VRe2O9 (Cmc21): theory against experiment

Volume: experiment: 15.43 Å³/atom (293 K, diffraction) | calculated: r2SCAN+U+rVV10 14.89 Å³/atom; r2SCAN+rVV10 14.84 Å³/atom